First-principles data

Q: What does MACE-MPA-0 (machine-learned potential) give for BaSrGe2S6 (space group P-6m2, no. 187)?
A: The ΔHf is -0.9 eV atom⁻¹.

Task: estimate the AM05 result for Fe5B2Si (space group I4/mcm, no. 140) (ε_[001] = +0.75%, uniaxial).
Answer: calculated energy gap 0.0 eV
Experiment gives unstrained Fe5B2Si (I4/mcm) a band gap of 0 eV (metallic, no gap).